DFT results

Task: estimate the r2SCAN result for hexagonal Ti5Ge3 in P63/mcm, no. 193.
Answer: atomic volume 16 A^3/atom
In the lab, Ti5Ge3 (P63/mcm) shows a volume of 16.06 Å³/atom (diffraction).

Q: What does r²SCAN+D4 give for triclinic AgCuCl4 in P-1, no. 2?
A: The net spin moment is 0.0 μB per atom.

Task: estimate the r2SCAN result for tetragonal CdClF in P4/nmm, no. 129.
Answer: enthalpy of formation -1.9 eV atom⁻¹

Task: estimate the r²SCAN+U+rVV10 result for rhombohedral NaVF3 in R-3c, no. 167.
Answer: calculated energy gap 2.3 eV

Task: estimate the r2SCAN result for orthorhombic YNiSi3 in Cmmm, no. 65.
Answer: net spin moment 0.0 μB per atom

Q: What does HSEsol give for NaLi3Cl4 in Cmmm?
A: The atomic volume is 18 A^3/atom.

Q: What does r²SCAN+rVV10 give for tetragonal SrLaAsTe in P4/mmm, no. 123?
A: The net spin moment is 0.0 μB per atom.

Q: What does r2SCAN give for hexagonal Eu3Be3AsP2 in P-62m, no. 189?
A: The volumetric mass density is 6.19 g/cc, the signed distance to the hull of all other phases (positive above) is 34 meV/atom, the crystal binding energy relative to isolated atoms is 4.00 eV atom⁻¹ and the total DOS at the Fermi energy is 0.60 per eV per atom.